Computed values

| crystal | symmetry | case | method | atomic volume [A^3/atom] | experiment |
|---|---|---|---|---|---|
| Y2CdGe2 | P4/mbm, No. 127 | - | DFT (r2SCAN) | 22.4 | - |
| AgUF6 | P42/mcm | - | r2SCAN+rVV10 | 15.5 | - |
| CoAl15Ge16O48 | P312, No. 149 | - | DFT (r2SCAN) | 11.6 | - |
| ordered Mg0.5Zn0.5SnO3 | R3, No. 146 | - | DFT (r2SCAN) | 11.3 | - |
| TiVMoTe4 | Cm | - | DFT (r2SCAN) | 24.4 | - |
| LaGaSn | Cmcm, No. 63 | - | r2SCAN+rVV10 | 28.1 | - |
| CeNi2Al5 | Immm | - | DFT (r2SCAN) | 16.6 | volume = 16.70 Å³/atom (diffraction) |
| ordered ZnTe0.5S0.5 | Cm, No. 8 | - | DFT (r2SCAN) | 23.7 | - |
| Bi2O5 | C2/c, No. 15 | nonmagnetic calculation | DFT (r2SCAN) | 13.5 | - |
| TiNb2C3 | Immm, No. 71 | - | DFT (r2SCAN) | 10.9 | - |
| Hf6C5S | C2/m, No. 12 | - | DFT (r2SCAN) | 13.3 | - |
| CaGa2As2 | R-3m, No. 166 | - | DFT (r2SCAN) | 22.9 | - |
| GeSb4Se4 | P-3m1 | - | r2SCAN+rVV10 | 27.2 | - |
| Sc2Ta3Ge4 | P2_1/c, No. 14 | - | DFT (r2SCAN) | 17.4 | - |
| Sc2BiSe | P-6m2 | - | DFT (r2SCAN) | 24.2 | - |
| Sc2PdAl8 | P4/mmm, No. 123 | - | DFT (r2SCAN) | 17.1 | - |